Computed values

When Ca2TeO5 in C2/c (on the lattice of Pb2TeO5) is calculated with HSE06@PBE, the calculated energy band gap is 3.69 eV.

When ScBN2 in P-6m2 is calculated with LDA, the mean density of states in a window of roughly ±0.2 eV centred on E<sub>F</sub> is 0.442 states/eV per atom and the mean Fermi velocity ⟨v<sub>F</sub>⟩ is 1.793 10⁵ m/s.

When tetragonal KAlTi<sub>2</sub>O<sub>6</sub> in P4/mmm is calculated with optB88-vdW, the calculated energy band gap is 1.08 eV.

When trigonal InGa<sub>3</sub>Se<sub>2</sub>S<sub>2</sub> in P3m1 (-3% uniaxial strain along [1-100]) is calculated with LDA, the strain-induced change in total energy is 5.881 meV/atom and the uniaxial tensile stress (negative in compression) is -2.718 GPa.

When rhombohedral In<sub>5</sub>Al<sub>2</sub>P<sub>2</sub>As<sub>5</sub> in R3m (-1% uniaxial strain along [0001]) is calculated with PBEsol (remark: doubtful: the gap is so narrow that the bands may be inverted), the CBM effective mass is 0.03 m0.

We ran PBEsol on orthorhombic Ba<sub>2</sub>CaTi<sub>3</sub>O<sub>9</sub> in Amm2 (remark: doubtful: it includes the strain energy of another functional's geometry) and found that its heat of formation is -3.19 eV atom⁻¹.

When tetragonal Mn<sub>2</sub>Co<sub>3</sub>Ni<sub>3</sub> in P-4m2 is calculated with PBE (remark: doubtful), the net magnetic moment μ is 1.27 μ_B/atom.

We ran PBE on cubic Be<sub>15</sub>Hf<sub>6</sub>Co<sub>8</sub> in Fm-3m and found that its V/N is 11.2 Å³ per atom.

When CaBeCoGe2 in P4/nmm is calculated with PBE, the cell parameter a is 4.040 Å and the unit-cell edge length c is 9.841 Å.

We ran r2SCAN on monoclinic Cu<sub>2</sub>GeSe<sub>3</sub> in Cm (remark: doubtful: it includes the strain energy of another functional's geometry) and found that its energy relative to the ordered Cc structure is 65.45 meV/atom.

When monoclinic RbGeI<sub>3</sub> in P2<sub>1</sub>/m is calculated with SCAN, the calculated minimum vertical band gap is 2.781 eV.

When hexagonal CuCd<sub>4</sub>As<sub>3</sub> in P-6m2 (at 3 GPa) is calculated with PBEsol, the cell parameter a is 4.681 Å, the unit-cell edge length c is 8.559 Å, the density ρ is 7.545 g/cc, the mean nearest-neighbor separation is 2.711 Å, the minimum first-shell distance around Cd is 2.689 Å and the maximum first-shell bond length around cadmium is 3.136 Å.

When InGaPAs in Pmm2 (+2.4% uniaxial strain along [010]) is calculated with LDA, the softest optical mode frequency at q = 0 (negative if unstable) is 68.10 cm-1.

When tetragonal AgIn in P4/mmm (+3.6% biaxial strain in the (001) plane, other dimensions held) is calculated with revPBE+D3(BJ), the calculated energy band gap is 0.00 eV.

We ran MACE-MPA-0 (machine-learned potential) on ZrV in Cmmm and found that its Hill-averaged shear modulus G<sub>H</sub> is 22.69 GPa, its Young's modulus E in the Hill approximation is 63.07 GPa, its Poisson's ratio ν<sub>H</sub> in the Hill approximation is 0.390, its polycrystalline P-wave velocity is 4.410 km/s, its v<sub>t</sub> (polycrystal) is 1.876 km/s and its θ<sub>D</sub> from elastic constants is 239.6 K.

When triclinic ZnCd<sub>3</sub>S<sub>3</sub>Se in P1 (P1 order with 42% unlike pairs) is calculated with SevenNet-0+D3(BJ) (machine-learned potential), the heat of formation is -0.68 eV atom⁻¹.

We ran PBE on rhombohedral MnCoC<sub>2</sub>O<sub>6</sub> in R-3 and found that its highest spin magnetic moment among all atomic sites is 4.475 Bohr magnetons.

When trigonal InGaAl2P4 in P3m1, no. 156 (+1.5% (0001) biaxial strain) is calculated with GFN1-xTB (tight binding), the softest optical mode frequency at q = 0 (negative if unstable) is 49.20 cm-1.

We ran r2SCAN+rVV10 on rhombohedral Ni<sub>2</sub>As<sub>2</sub>S<sub>3</sub>Se<sub>3</sub> in R3 (on the lattice of Ni2P2S3Se3) and found that its mean density of states in a window of roughly ±0.2 eV centred on E<sub>F</sub> is 0.711 states/eV per atom.

When P-AuBr (-1.2% biaxial strain in the (001) plane) is calculated with PBE+D3(BJ), the cell parameter a is 4.155 Å, the unit-cell edge length c is 12.53 Å, the density ρ is 8.500 g/cc, the mean nearest-neighbor separation is 2.492 Å, the minimum first-shell distance around Br is 2.492 Å and the maximum first-shell bond length around bromine is 2.492 Å. Experimentally, unstrained AuBr (P42/ncm) has a = 4.296, c = 12.146 Å (diffraction). Experimentally, unstrained AuBr (phase not stated) has a density of 7.9 g/cm³.

When monoclinic Na<sub>2</sub>In<sub>2</sub>GeS<sub>6</sub> in Cc (+2.25% uniaxial strain along [100]) is calculated with LDA, the calculated minimum vertical band gap is 1.991 eV. When unstrained Na2In2GeS6 (Cc) is measured, the band gap is 3.17 eV (powder, 298 K, UV-vis diffuse reflectance).

When trigonal TiO<sub>2</sub> in P3<sub>2</sub>21 (+0.75% biaxial strain in the (0001) plane) is calculated with mBJ (remark: doubtful), the orientationally averaged effective hole mass (harmonic average) is 2.371 m0. Experimentally, unstrained TiO2 (anatase, I41/amd) has a hole mass of 0.8 m_e (298 K).

When hexagonal LaPd<sub>2</sub>Al<sub>3</sub> in P6/mmm is calculated with PBE (remark: doubtful: it includes the strain energy of another functional's geometry), the heat of formation is -0.83 eV atom⁻¹.

We ran MACE-MPA-0 (machine-learned potential) on tetragonal Na<sub>3</sub>AsS<sub>4</sub> in P-42<sub>1</sub>c (-2.4% biaxial strain in the (100) plane) and found that its V/N is 21.9 Å³ per atom.